Computed values

With PBEsol+D3(BJ), we obtain for rock-salt NaBr (Fm-3m) (at 3 GPa) an average volume per atom of 22.4 Å^3/atom. In the lab, NaBr (Fm-3m) at ambient pressure shows a volume of 26.65 Å³/atom (305 K, diffraction).
With GGA-PBEsol, we obtain for monoclinic CdI4Li2 (C2/m, #12) an average volume per atom of 32.7 Å^3/atom.
With PET-OMat-S+D3(BJ) (machine-learned potential), we obtain for monoclinic Br2GeI (C2/m, #12) a ΔH_f of -0.76 eV atom⁻¹.
Calculations on orthorhombic CdGaInO4 (Imma, #74) with r2SCAN+D4 yield an average volume per atom of 12.5 Å^3/atom.
Calculations on tetragonal CuGeTi2 (P4/mmm, #123) with N12 (remark: without LO-TO splitting) yield a maximum zone-center phonon frequency (no LO-TO splitting) of 324 1/cm.
Calculations on BaSrLa2Au8 (Immm) with PET-MAD-S 1.6 (machine-learned potential) yield a softest optical mode frequency at q = 0 (negative if unstable) of 31.57 1/cm.
Calculations on WC-type molybdenum phosphide (+2.4% [1-100] uniaxial strain) with r²SCAN yield an average volume per atom of 14.6 Å^3/atom. Experiment gives unstrained MoP (P-6m2) a volume of 14.35 Å³/atom (diffraction).
Calculations on trigonal Au2LaMgZn2 (P-3m1, #164) with vdW-DF2 yield an elastic tensor component C33 of 74.56 GPa, an elastic tensor component C44 of 5.72 GPa and a Poisson's ratio (Hill) of 0.399.
Calculations on rhombohedral FH4K5 (R-3m, #166) (under +1.2% shear between [0001] and [11-20]) with r2SCAN0 yield a calculated E_g (direct) of 5.735 eV.
Calculations on NbPtAl2 (P4/mmm) with r²SCAN yield a ΔH_f of -0.70 eV atom⁻¹.
With HSE, we obtain for orthorhombic PdTiZr (Cmcm, #63) an incompressibility of 138 GPa.
With GW (G0W0 from r2SCAN), we obtain for tetragonal CdNa2OTe (P4/mmm, #123) (remark: doubtful) a calculated band gap of 0.56 eV.